DFT results

When Mg2ZnO3 (#12) is calculated with MACE-MPA-0 (machine-learned potential), the mean atomic volume is 10 Å³ per atom.

When LiRhIn2 (#225) is calculated with vdW-DF, the mean atomic volume is 18 Å³ per atom.

We ran DFT (PBE) on Sr2AlNbO6 (#123) and found that its mean atomic volume is 12 Å³ per atom.

Experimentally, SnF2 (P212121) has a volume of 18.11 Å³/atom (diffraction). When beta-SnF2 is calculated with DFT (PBEsol), the mean atomic volume is 17 Å³ per atom.

We ran r2SCAN meta-GGA on ThCoZn4 (#63) and found that its mean atomic volume is 17 Å³ per atom.

We ran DFT (PBE) on Sr4Mn3P5 (#38) and found that its mean atomic volume is 23 Å³ per atom.

Measurements on PbTiO3 (P4mm) find a volume of 12.68 Å³/atom (298 K, diffraction). When PbTiO3 (#99) is calculated with DFT (PBEsol), the mean atomic volume is 13 Å³ per atom.

When O3-NaTiO2 (R-3m) is calculated with DFT (PBEsol), the mean atomic volume is 10 Å³ per atom.

When Rb2SiF6 (Fm-3m) is calculated with PBEsol+D3, the mean atomic volume is 16 Å³ per atom.

We ran PET-OMat-S (machine-learned potential) on HfZr (#187) ((0001)-plane biaxial strain: +1.5%) and found that its mean atomic volume is 23 Å³ per atom.

When TiMoNi3Al3 (#160) is calculated with PET-OMat-S (machine-learned potential), the mean atomic volume is 13 Å³ per atom.

We ran vdW-DF2 on InGa3O6 (#8) (-2% [100] uniaxial strain) and found that its mean atomic volume is 13 Å³ per atom.